DFT results

* 4H-gold (space group P6$_{3}$/mmc): LDA (remark: doubtful) mean Fermi speed 13.53 10⁵ m/s
* MgZn$_{3}$O$_{4}$ (space group Pmm2), +1.6% uniaxial strain along [100]: r2SCAN effective mass of electrons 0.24 m₀
* B$_{2}$CS (space group P3m1): rev-vdW-DF2 (remark: without LO-TO splitting) highest Γ-point phonon frequency 973 cm^-1
* boron monophosphide (space group P6$_{3}$/mmc): GFN1-xTB (tight binding) C33 22.93 GPa, C44 2.58 GPa, Poisson's ratio (Hill) 0.281 [observed: BP (F-43m): Poisson's ratio = 0.15 (polycrystal, derived from nanoindentation modulus and X-ray bulk modulus)]
* NiAs-type manganese monoantimonide, spins alternating (0001) planes: PBEsol (remark: doubtful: it includes the strain energy of another functional's geometry) ΔE vs. FM start 103.9 meV per Mn atom
* Au$_{3}$In$_{2}$Sn$_{3}$ (space group Pm), -2.4% biaxial strain in the (010) plane: PBE unit cell dimension a 6.666 Å, lattice parameter b 4.119 Å, unit-cell edge length c 7.429 Å, ρ$_{calc}$ 9.840 g cm⁻³, average nearest-neighbour interatomic distance 2.860 Å, shortest Sn nearest-neighbour distance 2.801 Å
* Zn$_{6}$SnGe (space group Pmm2): r2SCAN density of states within about 0.2 eV of the Fermi energy 0.312 states/eV per atom
* AlB2-type zirconium boride, +2.4% uniaxial strain along [11-20]: PBE density of states within about 0.2 eV of the Fermi energy 0.109 states/eV per atom, strain energy E$_{s}$ 9.069 meV/atom, σ$_{uniaxial}$ (tensile > 0) 11.74 GPa
* HfZrSe4 (space group P-3m1), +2% biaxial strain in the (0001) plane, other dimensions held: PBE+D3(BJ) (remark: without LO-TO splitting) highest Γ-point phonon frequency 246 cm^-1
* Lu$_{2}$GaScS$_{6}$ (space group P$\bar{6}$m2): MACE-MPA-0 (machine-learned potential) Voigt–Reuss–Hill shear modulus 22.64 GPa, aggregate Young's modulus Y (VRH) 61.85 GPa, C11 102.2 GPa, C12 71.33 GPa, C13 60.03 GPa, C33 106.1 GPa
* B1 magnesium sulphide, at 2.5 GPa: GW (G0W0 from PBE) calculated direct gap E$_{g}$,dir 5.308 eV
* Sr$_{4}$CuCoN$_{4}$ (space group C2/m), +1% biaxial strain in the (001) plane, other dimensions held: r2SCAN average nearest-neighbour interatomic distance 2.098 Å, shortest Co nearest-neighbour distance 1.672 Å, distance from Co to its farthest first-shell neighbor 1.672 Å
* LiAlTi$_{2}$O$_{6}$ (space group Pmm2), on the lattice of LiAlZr2O6: PBE (remark: doubtful: the cells may differ in a second way, such as a distortion that only some of them made, so their differences needn't come from the stated change) average nearest-neighbour interatomic distance 1.854 Å, mean distance d$_{avg}$ of the 5 nearest atoms from the Ti site 1.995 Å
* Ga$_{4}$Se$_{3}$Te$_{3}$ (space group P2/m): PBE+rVV10L (remark: doubtful: it includes the strain energy of another functional's geometry) ΔE$_{f}$ -0.28 eV atom⁻¹
* ZrTi$_{6}$N$_{7}$ (space group C2/m), +0.75% biaxial strain in the (001) plane: PBE calculated energy gap 0.00 eV
* WMoN$_{2}$ (space group P3m1), +2% biaxial strain in the (0001) plane, other dimensions held: r2SCAN density of states within about 0.4 eV of the Fermi energy 0.376 states/eV per atom